Calculated properties

At the HSE level, ZrV2S2Se4 (C2) shows a density of states within about 0.2 eV of the Fermi energy of 0.214 states/eV per atom, a spin polarization near EF of 56.87 % and a max. atomic spin moment ms of 1.621 Bohr magnetons.
At the HSE level, MgCu2Ga (P4/mmm) (+3.6% shear strain between [100] and [001]) shows a density of states within about 0.2 eV of the Fermi energy of 0.234 states/eV per atom, a ⟨vF⟩ of 11.77 10⁵ m/s, an E(ε) − E(0) of 3.508 meV per atom and a shear stress component of 2.239 GPa.
At the r2SCAN+SOC level, WVTiC3 (No. 174) shows a density of states within about 0.2 eV of the Fermi energy of 0.436 states/eV per atom, a max. atomic spin moment ms of 0.953 Bohr magnetons and a largest absolute orbital contribution to an atom's magnetic moment of 0.027 Bohr magnetons.
According to OFR2, L21 MnCo2Al ((111) biaxial strain, ε = +2.4%) has a density of states within about 0.2 eV of the Fermi energy of 0.554 states/eV per atom, a ⟨vF⟩ of 1.721 10⁵ m/s, a spin polarization near EF of 70.42 %, a max. atomic spin moment ms of 2.739 Bohr magnetons, an E(ε) − E(0) of 17.74 meV per atom and a mean in-plane stress σ∥ (positive = tensile) of 10.73 GPa.
According to r2SCAN-L, W3V (No. 65) has a density of states within about 0.2 eV of the Fermi energy of 0.492 states/eV per atom and a ⟨vF⟩ of 5.805 10⁵ m/s.
According to r2SCAN+rVV10, Co2FeAl (Fm-3m) (-3% biaxial strain in the (001) plane, other dimensions held) has a density of states within about 0.2 eV of the Fermi energy of 0.197 states/eV per atom, a ⟨vF⟩ of 7.840 10⁵ m/s, a spin polarization near EF of 82.34 %, a max. atomic spin moment ms of 2.896 Bohr magnetons, an E(ε) − E(0) of 31.69 meV per atom and a mean in-plane stress σ∥ (positive = tensile) of -16.35 GPa. When CoFe0.5Al0.5 (Pm-3m) is measured, the ordered moment is 2.68 μB (film, 10 nm, for Fe, 300 K, XMCD sum rules).
According to vdW-DF2, PtPdAgIn (No. 47) has a density of states within about 0.2 eV of the Fermi energy of 0.237 states/eV per atom and a ⟨vF⟩ of 5.412 10⁵ m/s.
At the WC level, BaCuSn (No. 187) shows a density of states within about 0.2 eV of the Fermi energy of 0.802 states/eV per atom and a ⟨vF⟩ of 3.838 10⁵ m/s.
At the GGA-PBEsol level, ordered Sn0.4Si0.2Ge0.4 (No. 160) (P = 8 GPa) shows a density of states within about 0.2 eV of the Fermi energy of 0.123 states/eV per atom.
According to GGA-PBEsol, ScTiPt4Al2 (P4/mmm) (on the lattice of ScTiNi4Al2) has a density of states within about 0.2 eV of the Fermi energy of 0.574 states/eV per atom.
At the HSE level, zincblende copper monoxide (under uniaxial strain of -1.2% in the [110] direction) shows a density of states within about 0.2 eV of the Fermi energy of 0.824 states/eV per atom, a ⟨vF⟩ of 3.962 10⁵ m/s, an E(ε) − E(0) of 0.258 meV per atom and a uniaxial stress (tension positive) of -0.329 GPa.
According to r2SCAN+SOC, LaHfRh2 (P4/mmm) has a density of states within about 0.2 eV of the Fermi energy of 0.764 states/eV per atom and a ⟨vF⟩ of 3.365 10⁵ m/s.
According to rMS-RPBEl, Y2NiZn (P4/mmm) (on the lattice of Y2AuZn) has a density of states within about 0.2 eV of the Fermi energy of 0.664 states/eV per atom and a ⟨vF⟩ of 4.544 10⁵ m/s.
At the r2SCAN+SOC level, AuCu2SbS4 (No. 121) (under uniaxial strain of -1% in the [001] direction) shows a density of states within about 0.2 eV of the Fermi energy of 0.087 states/eV per atom.
At the HSE level, CoV (Pm-3m) shows a density of states within about 0.2 eV of the Fermi energy of 0.228 states/eV per atom, a spin polarization near EF of 70.19 % and a max. atomic spin moment ms of 1.852 Bohr magnetons.
At the TM level, SnGe (F-43m) (+3% biaxial strain in the (001) plane) shows a density of states within about 0.2 eV of the Fermi energy of 0.042 states/eV per atom and an E(ε) − E(0) of 12.78 meV per atom.
At the LDA level, chromium(III) nitride (No. 187) shows a density of states within about 0.2 eV of the Fermi energy of 0.643 states/eV per atom and a ⟨vF⟩ of 3.554 10⁵ m/s.
According to r²SCAN, Au3Si (I4/mcm) (on the lattice of Ir3Si) has a density of states within about 0.2 eV of the Fermi energy of 0.322 states/eV per atom.
At the GGA-PBEsol level, Zr6PdSb (Pm-3) shows a density of states within about 0.2 eV of the Fermi energy of 0.785 states/eV per atom, a Voigt–Reuss–Hill shear modulus of 55.11 GPa, an isotropic Young's modulus in the Voigt–Reuss–Hill (VRH) scheme of 143.3 GPa, an elastic stiffness coefficient c11 of 220.6 GPa, an elastic stiffness coefficient c12 of 69.47 GPa and an elastic stiffness coefficient c44 of 44.53 GPa.
At the LDA level, TaAg2In (No. 99) shows a density of states within about 0.2 eV of the Fermi energy of 0.372 states/eV per atom and a ⟨vF⟩ of 5.791 10⁵ m/s.
According to r²SCAN, Ca3Cd2As4 (No. 12) (using the Ca3Cd2P4 cell parameters) has a density of states within about 0.2 eV of the Fermi energy of 0.101 states/eV per atom.
At the r2SCAN+SOC level, Y3PdZn2 (No. 123) shows a density of states within about 0.2 eV of the Fermi energy of 0.627 states/eV per atom.
According to GGA-PBEsol, ordered PbGe0.5Sn0.5 (No. 25) (P = 3 GPa) has a density of states within about 0.2 eV of the Fermi energy of 0.221 states/eV per atom.
According to vdW-DF-C09, Zr2NbN3 (No. 71) has a density of states within about 0.2 eV of the Fermi energy of 0.346 states/eV per atom.
At the HSE level, Zn4SnSe5 (No. 139) (using the Cd4SnSe5 cell parameters) shows a density of states within about 0.2 eV of the Fermi energy of 0.146 states/eV per atom.
According to optB86b-vdW, YHfNb2Ge2 (No. 99) has a density of states within about 0.2 eV of the Fermi energy of 0.722 states/eV per atom.
At the r²SCAN level, RuGaGe (No. 216) shows a density of states within about 0.2 eV of the Fermi energy of 0.537 states/eV per atom, a ⟨vF⟩ of 7.295 10⁵ m/s, a direction-averaged Drude plasma frequency of 7.068 eV and a (ρλ)_avg over directions of 7.959 10⁻¹⁶ Ω m².
At the GGA-PBEsol level, YPd (No. 63) (using the YNi cell parameters) shows a density of states within about 0.2 eV of the Fermi energy of 0.663 states/eV per atom and a ⟨vF⟩ of 4.652 10⁵ m/s.
At the HSE level, SrMg2Ag4 (No. 139) (remark: doubtful) shows a density of states within about 0.2 eV of the Fermi energy of 0.267 states/eV per atom.
According to HSE12, C15 TiCo2 (Fd-3m) (+3% biaxial strain in the (110) plane, other dimensions held) has a density of states within about 0.2 eV of the Fermi energy of 0.704 states/eV per atom, an E(ε) − E(0) of 25.39 meV per atom and a mean in-plane stress σ∥ (positive = tensile) of 12.98 GPa.
According to GGA-PBEsol, Lu2N (P-3m1) (on the lattice of Y2N) has a density of states within about 0.2 eV of the Fermi energy of 0.952 states/eV per atom, a ⟨vF⟩ of 2.940 10⁵ m/s, a direction-averaged Drude plasma frequency of 3.507 eV, an unscreened plasma energy in the basal plane of 3.761 eV, a Drude plasma energy ħω_p along the c axis of 2.934 eV and a (ρλ)_avg over directions of 13.87 10⁻¹⁶ Ω m².
At the HSE level, CoTlSi (No. 11) shows a density of states within about 0.2 eV of the Fermi energy of 0.422 states/eV per atom.